{"formula": "B2NAs", "sg": "P-4m2, no. 115", "xc": "LDA", "lowest ω_opt(Γ) (< 0 if imaginary) [cm-1]": 312.5}
{"formula": "ordered Hf0.5Zr0.5Br4", "sg": "P2, no. 3", "xc": "PBE+D3(BJ)", "lowest ω_opt(Γ) (< 0 if imaginary) [cm-1]": 29.59}
{"formula": "WRu3O8", "sg": "C2/m, no. 12", "xc": "PET-OMAD-S (machine-learned potential)", "lowest ω_opt(Γ) (< 0 if imaginary) [cm-1]": -193.5}
{"formula": "CdCl2-type nickelous chloride", "xc": "PBE+D3(BJ)", "lowest ω_opt(Γ) (< 0 if imaginary) [cm-1]": 168.2}
{"formula": "ordered Cd0.5Zn0.5S", "sg": "P-4m2, no. 115", "xc": "PBE", "lowest ω_opt(Γ) (< 0 if imaginary) [cm-1]": 69.53}
{"formula": "fluorite-type lutetium dihydride", "sg": "Fm-3m, no. 225", "case": "+1.5% biaxial strain parallel to (110)", "xc": "vdW-DF-cx", "lowest ω_opt(Γ) (< 0 if imaginary) [cm-1]": 921.6}
{"formula": "IrCo6", "sg": "Cmcm", "xc": "PET-OMat-S (machine-learned potential)", "lowest ω_opt(Γ) (< 0 if imaginary) [cm-1]": -77.66}
{"formula": "lead(II) metasilicate", "sg": "Pm-3m, no. 221", "xc": "PBEsol", "lowest ω_opt(Γ) (< 0 if imaginary) [cm-1]": 138.0}
{"formula": "GeSSe", "sg": "C2/m", "xc": "rev-vdW-DF2", "lowest ω_opt(Γ) (< 0 if imaginary) [cm-1]": 78.04}
{"formula": "HfWTi2Si4", "sg": "Pm", "xc": "PET-OMAD-S (machine-learned potential)", "lowest ω_opt(Γ) (< 0 if imaginary) [cm-1]": 123.4}
{"formula": "elemental bismuth", "sg": "P4/nmm, no. 129", "case": "1.5 GPa", "xc": "PBE", "lowest ω_opt(Γ) (< 0 if imaginary) [cm-1]": 23.29}
{"formula": "corundum (aluminum(III) oxide)", "case": "-1.2% biaxial strain parallel to (0001)", "xc": "PBE", "lowest ω_opt(Γ) (< 0 if imaginary) [cm-1]": 293.5, "average high-frequency dielectric constant": 3.235, "experiment": "unstrained Al2O3 (R-3c): electronic permittivity = 3.1 (single crystal, 300 K)"}
{"formula": "elemental silicon", "sg": "C2/m, no. 12", "case": "+0.8% biaxial strain parallel to (001)", "xc": "GFN1-xTB (tight binding)", "lowest ω_opt(Γ) (< 0 if imaginary) [cm-1]": 90.13}
{"formula": "Hg3SSeTe", "sg": "P3m1, no. 156", "xc": "Stillinger-Weber (force field)", "lowest ω_opt(Γ) (< 0 if imaginary) [cm-1]": 21.20}
{"formula": "BaSrHgAs2", "sg": "P3m1", "xc": "PBE", "lowest ω_opt(Γ) (< 0 if imaginary) [cm-1]": 49.98}
{"formula": "In4PAs3", "sg": "Pmm2", "case": "+3.6% biaxial strain in the (001) plane, other dimensions held", "xc": "PBE", "lowest ω_opt(Γ) (< 0 if imaginary) [cm-1]": 52.28}
{"formula": "ScCu2AlO4", "sg": "C2/m, no. 12", "xc": "SevenNet-l3i5+D3(BJ) (machine-learned potential)", "lowest ω_opt(Γ) (< 0 if imaginary) [cm-1]": 97.83}
{"formula": "Pb4CdSeTe4", "sg": "R3m, no. 160", "xc": "PET-OMat-S (machine-learned potential)", "lowest ω_opt(Γ) (< 0 if imaginary) [cm-1]": 17.39}
{"formula": "Pt4Pd2Si3", "sg": "Amm2, no. 38", "xc": "PET-MAD-S 1.6 (machine-learned potential)", "lowest ω_opt(Γ) (< 0 if imaginary) [cm-1]": 38.58}
{"formula": "Cs2FI", "sg": "R-3m", "xc": "PBE", "lowest ω_opt(Γ) (< 0 if imaginary) [cm-1]": 38.38}
{"formula": "Ca2Sc2CAs2", "sg": "P-6m2, no. 187", "case": "under uniaxial strain of +1.2% in the [0001] direction", "xc": "PBEsol", "lowest ω_opt(Γ) (< 0 if imaginary) [cm-1]": 76.79}
{"formula": "AlB2-type ScB2", "sg": "P6/mmm", "case": "-1.5% uniaxial strain along [1-100], other dimensions held", "xc": "PBEsol", "lowest ω_opt(Γ) (< 0 if imaginary) [cm-1]": 432.1}
{"formula": "Ge3C", "sg": "R3m", "xc": "GFN1-xTB (tight binding)", "lowest ω_opt(Γ) (< 0 if imaginary) [cm-1]": 62.27}
{"formula": "ordered GaTe0.5Se0.5", "sg": "R3m, no. 160", "xc": "PET-OMAD-S+D3(BJ) (machine-learned potential)", "lowest ω_opt(Γ) (< 0 if imaginary) [cm-1]": 49.68}
{"formula": "ordered Sc0.5Ga0.5N", "sg": "Pmmn, no. 59", "xc": "PBE", "lowest ω_opt(Γ) (< 0 if imaginary) [cm-1]": -60.74, "average high-frequency dielectric constant": 9.255, "isotropically averaged refractive index n(λ → ∞)": 3.042}
{"formula": "GaAlNP", "sg": "P3m1, no. 156", "case": "under uniaxial strain of -2.4% in the [11-20] direction", "xc": "PET-OMat-S (machine-learned potential)", "lowest ω_opt(Γ) (< 0 if imaginary) [cm-1]": 111.5}
{"formula": "ordered Sn0.5Ge0.5", "sg": "P6_3mc, no. 186", "xc": "PET-OMat-S (machine-learned potential)", "lowest ω_opt(Γ) (< 0 if imaginary) [cm-1]": 30.35}
{"formula": "Al4SbAs3", "sg": "P3m1", "xc": "GFN1-xTB (tight binding)", "lowest ω_opt(Γ) (< 0 if imaginary) [cm-1]": -29.76}
{"formula": "In4GaYN6", "sg": "Cm, no. 8", "xc": "GFN1-xTB (tight binding)", "lowest ω_opt(Γ) (< 0 if imaginary) [cm-1]": 47.79}
{"formula": "ordered Mg0.5Hg0.5F2", "sg": "Cmmm, no. 65", "xc": "PBE", "lowest ω_opt(Γ) (< 0 if imaginary) [cm-1]": 46.53}
{"formula": "rock-salt LiCl", "sg": "Fm-3m", "case": "+4.5% biaxial strain in the (110) plane", "xc": "r2SCAN", "lowest ω_opt(Γ) (< 0 if imaginary) [cm-1]": 83.86, "average high-frequency dielectric constant": 2.745, "isotropically averaged refractive index n(λ → ∞)": 1.657, "experiment": "unstrained LiCl (Fm-3m): electronic permittivity = 2.78; unstrained LiCl (NaCl type, Fm-3m): refractive index = 1.662 (at 589 nm, 291 K)"}
{"formula": "GaAl3As3Sb", "sg": "Pmm2, no. 25", "xc": "GFN1-xTB (tight binding)", "lowest ω_opt(Γ) (< 0 if imaginary) [cm-1]": -38.52}